First-principles data

the Cd14Te16Ti (103) surface [P-42m, tetragonal] was studied in r2SCAN+rVV10, where its E_surf equals 0.41 J/m^2.
Within r2SCAN, the CV3 (131) surface [Cmcm, orthorhombic] is found to have a work function Φ of 3.84 eV.
Within HSE06, Li2GeSe2S [Cmc21] is found to have a calculated energy gap of 2.79 eV.
Li4Mg3O5 [R-3m, rhombohedral] was studied in r2SCAN, where its ε_elec from r2SCAN equals 2.91.
Ba8Bi3AsSe2 [C2] was studied in r2SCAN, where its K0 equals 25 GPa.
O16Sr2Zr7 [R-3, rhombohedral] was studied in r2SCAN, where its magnetic moment per atom equals 0.00 μB/atom.
BCLi [P63/mmc, hexagonal] was studied in r2SCAN, where its formation energy per atom equals -0.45 eV atom⁻¹.
Within r2SCAN, the SSbSc2 (102) surface [Pnma, orthorhombic] is found to have a work function Φ of 3.48 eV.
Within r2SCAN+U, Co2O7Y2 [Fd-3m, cubic] is found to have a shear modulus G of 102 GPa and a Young's modulus of 262 GPa.
Al3Li3Ni2O8 [C2/m, monoclinic] was studied in r2SCAN+U, where its shear modulus G equals 119 GPa and its Young's modulus equals 292 GPa.
Within r2SCAN, the MgN2Ti (010) surface [Pnma, orthorhombic] is found to have an IP of 4.85 eV.
Within r2SCAN, the ClNdO3Ti (001) surface [C2/m, monoclinic] (remark: 4f levels left out) is found to have an IP of 7.45 eV.
BHgSc [R-3m, rhombohedral] was studied in r2SCAN, where its V/N equals 16.0 Å³/atom.
Within r2SCAN (on a learned potential's structures, which DFT didn't relax again where its forces were small, with any size correction from that potential's own relaxations), Ba2IrO5 [Pnma] (remark: here with no correction for the supercell's size) is found to have an O vacancy migration barrier along the lowest-energy path of 0.41 eV.
Within r2SCAN, the (0001) surface of Sc5Hf3 [P-6m2] (remark: on the ScHf3 side of (0001), C next to Hf and Sc, H to Hf) is found to have a DFT-r2SCAN reaction barrier for CH4 dissociation starting from the free molecule and clean surface of 0.33 eV, a r2SCAN transition-state energy for CH4 dissociation of 0.33 eV and a dissociative chemisorption energy of CH4 with fragments on neighbouring sites at the r²SCAN level of -1.53 eV.
Within r2SCAN, KZnBe3AsTe3 [P3m1] is found to have a magnetic moment per atom of 0.00 μB/atom.
Measurements on HgIn2S4 (Fd-3m) find a volume of 22.57 Å³/atom (diffraction). Within r2SCAN+rVV10, HgIn2S4 [R3m, rhombohedral] is found to have a V/N of 23.2 Å³/atom.
Within r2SCAN, B6LaY2 [R-3m, rhombohedral] is found to have a magnetic moment per atom of 0.00 μB/atom.
Within PBEsol, Y6Nb3C8 [P-31m] (compare: mixture) is found to have a GGA-PBEsol atomic volume of 14.57 Å³/atom, a PBEsol formation enthalpy ΔHf at 0 K of -0.390 eV atom⁻¹ and a largest atomic magnetic moment calculated with the PBEsol functional of 0.00 μB.
BiO6Si2Tl [C2/c, monoclinic] was studied in HSE06, where its calculated energy gap equals 4.15 eV.
Within r2SCAN+rVV10, InTa2 [P4/nmm, tetragonal] is found to have a D_calc of 13.63 g/cm^3, a decomposition energy (negative if stable) of 125 meV/atom, a cohesive energy of the solid of 6.26 eV atom⁻¹ and a DOS at EF of 1.02 per eV per atom.
Al3Ga5O14Pd [P1, triclinic] was studied in HSE06, where its B (HSE06) equals 231 GPa, its shear modulus (HSE06) equals 113 GPa and its elastic modulus E at the HSE06 level equals 292 GPa.
Ir2O6Y [P-31m, trigonal] was studied in a learned potential, on a structure that the potential relaxed and DFT didn't, where its MLIP-relaxed volume (no DFT relaxation) equals 12.29 Å³/atom, its MLFF formation energy E_form of the MLFF-optimised structure without DFT re-optimisation equals -1.619 eV atom⁻¹ and its ML-potential decomposition energy (negative if stable, structure relaxed by the potential and not by DFT) equals 110 meV/atom.
Within r2SCAN, Al2Fe4TiW [I41/amd, tetragonal] is found to have a formation energy per atom of -0.24 eV atom⁻¹.